According to SevenNet-l3i5 (machine-learned potential), CuAu-ordered Ga2AsSb (space group P-4m2) has a bulk modulus of 48 GPa.

At the PBE level, Ti3HfO8 (space group C222) (-3% biaxial strain parallel to (001)) shows a theoretical band gap of 2.20 eV.

At the PBE level, Ti2NBr (space group P-6m2) (+2% biaxial strain parallel to (0001)) shows a lowest optical phonon at the zone centre (negative if imaginary) of 137.6 cm⁻¹.

According to r²SCAN, PdLi2S2 (space group Immm) has a volume of 18.3 Å³ per atom.

At the PBEsol level, Al2CuAu (space group P-3m1) (remark: without LO-TO splitting) shows a highest zone-center phonon frequency of 271 cm⁻¹.

According to HSEsol, Zn5S4Se (space group I-4m2) has a theoretical band gap of 2.94 eV.

According to PET-OMAD-S (machine-learned potential), Pb3Y (space group Pm-3m) has a volume of 27.8 Å³ per atom. As measured, it has a volume of 27.89 Å³/atom (diffraction).

According to PBE, L21 SnCuNi2 (under uniaxial strain of -2.4% in the [111] direction) has a volume of 13.3 Å³ per atom. Experiment gives unstrained SnCuNi2 (Fm-3m) a volume of 13.05 Å³/atom (diffraction).

At the HSE06@PBE level, HgF (space group I4/mmm) shows a theoretical smallest direct gap of 3.414 eV.

According to PBEsol, PtPdTe2 (space group Pmmm) (under uniaxial strain of +1.5% in the [001] direction) has a volume of 26.6 Å³ per atom.

According to r²SCAN, EuTe (space group Fm-3m) (remark: doubtful: it includes the strain energy of another functional's geometry) has a formation energy of -1.96 eV per atom. Experimentally, EuTe (Fm-3m) has a formation enthalpy of -389.9 kJ/mol (rock-salt, 298 K).

At the SCAN level, SnIn (space group Pm-3m) shows a volume of 26.7 Å³ per atom.

According to LDA (VWN), VPtS4 (space group P2/m) (at 2 GPa) has a density of states within about 0.2 eV of the Fermi level of 0.446 states/eV per atom, a spin polarisation near the Fermi level of 67.87 % and a largest spin moment on one atom of 0.992 μB.

At the r²SCAN level, AgCu5Sn2 (space group Pmm2) shows a density of states within about 0.2 eV of the Fermi level of 0.236 states/eV per atom.

According to PBEsol+D3, Al6As5Sb (space group P3m1) (+1% biaxial strain parallel to (0001)) has a theoretical smallest direct gap of 0.543 eV.

At the PET-OMat-S (machine-learned potential) level, ZnMg5O6 (space group Cmmm) (+1% biaxial strain parallel to (001)) shows a volume of 9.9 Å³ per atom.

According to rVV10, Sc2Ge2Se5 (space group P-3m1) has a density of 4.768 g/cm³, a mean distance to the nearest neighbour of 2.756 Å, a lattice constant a of 3.971 Å, a lattice constant c of 16.07 Å and a mean distance from the Se site to its first shell of neighbours of 2.812 Å.

According to HSE06, Ge2As2STe4 (space group R3m) (-1% biaxial strain in the (0001) plane) has a theoretical band gap of 0.45 eV.

At the PBE level, BAs (space group P63/mmc) (remark: doubtful: it includes the strain energy of another functional's geometry) shows a formation energy of 0.38 eV per atom.

At the PBEsol level, Hf2SnBaO6 (space group P4/mmm) shows a volume of 14.0 Å³ per atom.

At the PBEsol level, Pt4Pd (space group C2/m) shows a shortest distance from Pt to its first shell of neighbours of 2.738 Å and a longest distance from Pt to its first shell of neighbours of 2.779 Å.

According to r²SCAN, Hf2GeSi3 (space group C2) has a density of states within about 0.2 eV of the Fermi level of 0.281 states/eV per atom.

At the AM05 level, InScYN3 (space group Imm2) shows a hole mass (harmonic mean over directions) of 0.601 m_e.

At the r²SCAN level, Hf3SrBa2O9 (space group P4/mmm) shows a volume of 14.2 Å³ per atom.

According to rSCAN, LaScO3 (space group C2/m) (-0.5% biaxial strain in the (100) plane) has a theoretical band gap of 3.43 eV. As measured, unstrained LaScO3 (Pnma) has a band gap of 6.0 eV (onset of optical conductivity).

At the r²SCAN level, pyrochlore AgTaO3 (space group Fd-3m) shows a mean electron effective mass of 0.45 electron masses.

At the PBE level, Bi2PbTe4 (space group I-4m2) shows a volume of 37.2 Å³ per atom.

According to PBEsol, BaSrHf2O6 (space group P4/mmm) (+1.2% uniaxial strain along [001]) has a lattice constant a of 4.116 Å, a lattice constant c of 8.348 Å, a density of 7.959 g/cm³, a mean distance to the nearest neighbour of 2.232 Å, a shortest distance from Hf to its first shell of neighbours of 2.057 Å and a longest distance from Hf to its first shell of neighbours of 2.117 Å.

At the PBEsol level, ZrK2O3 (space group Pnma) (+4.5% shear deformation between [001] and [010]) shows a hole mass (harmonic mean over directions) of 2.332 m_e, an energy relative to the unstrained cell of 2.180 meV/atom and a shear stress of 0.875 GPa.

According to AM05, Ta2Ti (space group Fd-3m) (remark: doubtful) has a volume of 18.4 Å³ per atom.

At the rev-vdW-DF2 level, Bi4CdTe7 (space group P-3m1) shows a lowest optical phonon at the zone centre (negative if imaginary) of 18.04 cm⁻¹.

At the MACE-MPA-0 (machine-learned potential) level, Al2GaInN4 (space group Pm) shows a volume of 12.1 Å³ per atom.